YFe3 (R-3m) | DFT (PBEsol) | net moment: 1.35 μB/atom; vs experiment: saturation moment per atom = 1.25 μB
In7P6As (R3m) | PET-OMat-S (machine-learned potential) (remark: without LO-TO splitting) | top optical phonon: 314 cm-1
EuNd2Se4 (I-42d) | PBE+U | lattice constant a: 9.041 Å | lattice constant c: 9.022 Å
ZrSi5N8 (Pm) | PET-MAD-S 1.6 (machine-learned potential) | energy of formation: -1.22 eV/atom
W2S3Se, sheet, +1% biaxial strain in its plane | PW91 | mean electron mass: 0.31 m_e
LaSbTe3 (P21/m) | MACE-MPA-0 (machine-learned potential) | lowest optical phonon at the zone centre (negative if imaginary): -31.70 cm⁻¹
ordered W0.8Mo0.2N (P-6m2), +3% uniaxial strain along [0001] | DFT (PBE) | density of states within about 0.2 eV of the Fermi level: 0.569 states/eV per atom
In2ScAlN4 (Cm) | DFT (PBE) | transverse speed of sound in a polycrystal: 3.377 km/s | elastic Debye temperature: 464.3 K
Sr2HfTiO6 (Amm2) | DFT (PBEsol) | longest distance from O to its first shell of neighbours: 2.062 Å
GeSb2S4 (R3m) | DFT (PBE) (remark: doubtful: it includes the strain energy of another functional's geometry) | energy of formation: -0.18 eV/atom
Ti2Ni2GeSi3 (Pm) | DFT (PBE) | volume: 14.1 Å³/atom
Cd2MgWO6 (I4/m) | PET-MAD-S 1.6 (machine-learned potential) | lowest optical phonon at the zone centre (negative if imaginary): -189.8 cm⁻¹
BiAs (R3m) | SevenNet-0 (machine-learned potential) | volume: 29.2 Å³/atom
rhombohedral tetraaluminium tricarbide, +3.6% biaxial strain in the (11-20) plane, other dimensions held | DFT (PBE) | mean distance to the nearest neighbour: 2.019 Å | shortest distance from Al to its first shell of neighbours: 1.984 Å | longest distance from Al to its first shell of neighbours: 2.273 Å
FeZnO2 (C2/m) | DFT (PBEsol) (remark: not the ground state) | density: 6.542 g/cm³ | mean distance to the nearest neighbour: 2.094 Å | lattice constant a: 5.280 Å | lattice constant b: 2.901 Å | lattice constant c: 5.330 Å | β of the conventional cell: 107.7 °
BeCu4O6 (R-3m) | optB88-vdW (remark: doubtful) | density of states within about 0.4 eV of the Fermi level: 0.512 states/eV per atom | largest spin moment on one atom: 0.000 μB
rutile tin(IV) oxide, +1.6% biaxial strain in the (001) plane | DFT (PBEsol) | lattice constant a: 4.849 Å | lattice constant c: 3.182 Å | density: 6.688 g/cm³ | mean distance to the nearest neighbour: 2.073 Å | shortest distance from Sn to its first shell of neighbours: 2.073 Å | longest distance from Sn to its first shell of neighbours: 2.101 Å; vs experiment: unstrained SnO2 (P42/mnm): a = 4.728, c = 3.18 Å (powder, X-ray diffraction); unstrained SnO2 (tetragonal, P42/mnm): density = 7 g/cm³
YVAs2 (P4/mmm), +3% biaxial strain in the (001) plane | DFT (PBEsol) | theoretical band gap: 0.00 eV
SrPbZr2O6 (Pmm2) | DFT (PBEsol) (remark: doubtful) | hole mass (harmonic mean over directions): 1.859 m_e
hcp Re (P63/mmc), at 10 GPa | TPSS | density of states within about 0.2 eV of the Fermi level: 0.818 states/eV per atom | mean Fermi velocity: 5.649 10⁵ m/s
thallium fluorosilicate (Fm-3m) | r2SCAN meta-GGA | energy of formation: -2.87 eV/atom
Mn3Co3AsSbP (P-6) | DFT (PBE) | density of states at the Fermi level: 0.559 states/eV per atom | spin polarisation near the Fermi level: -58.96 % | largest spin moment on one atom: 2.911 μB
Ga4Al3N4Sb3 (Cm) | MACE-MPA-0 (machine-learned potential) (remark: doubtful: it relaxed to a cell whose proportions differ from the given one's by over 8%) | shear modulus (Hill average): 27.92 GPa | Young's modulus (Hill average): 74.77 GPa | Poisson's ratio (Hill average): 0.339 | longitudinal speed of sound in a polycrystal: 4.598 km/s | transverse speed of sound in a polycrystal: 2.270 km/s | elastic Debye temperature: 294.5 K
barium ditelluride (I4/mcm), +1% biaxial strain in the (001) plane | r2SCAN meta-GGA | volume: 40.0 Å³/atom
orthorhombic silicon(IV) sulfide | rev-vdW-DF2 (remark: without LO-TO splitting) | top optical phonon: 602 cm-1; vs experiment: highest zone-centre phonon = 630 cm⁻¹ (bulk chain structure of edge-sharing tetrahedra, Raman)
HfWTi2O8 (Imm2), -2.4% uniaxial strain along [010], other dimensions held | DFT (PBEsol) | theoretical band gap: 0.00 eV
CrSSe (P3m1), -0.5% biaxial strain in the (0001) plane | rev-vdW-DF2 | volume: 18.2 Å³/atom
ZrGe2O6 (C222) | HSEsol | theoretical band gap: 5.65 eV
KAg2PS4 (I-42m), +3% biaxial strain in the (100) plane, other dimensions held | DFT (PBEsol) | hole mass (harmonic mean over directions): 0.620 m_e | energy relative to the unstrained cell: 10.14 meV/atom | mean in-plane stress, positive in tension: 2.282 GPa
LiAg3Al4O8 (C2) | r2SCAN meta-GGA (remark: doubtful: it includes the strain energy of another functional's geometry) | energy of formation: -2.33 eV/atom
In3AlB2N6 (Cm) | DFT (PBEsol) | hole mass (harmonic mean over directions): 0.386 m_e
CdRuPBi (R3m) | DFT (PBE) | energy of formation: 0.04 eV/atom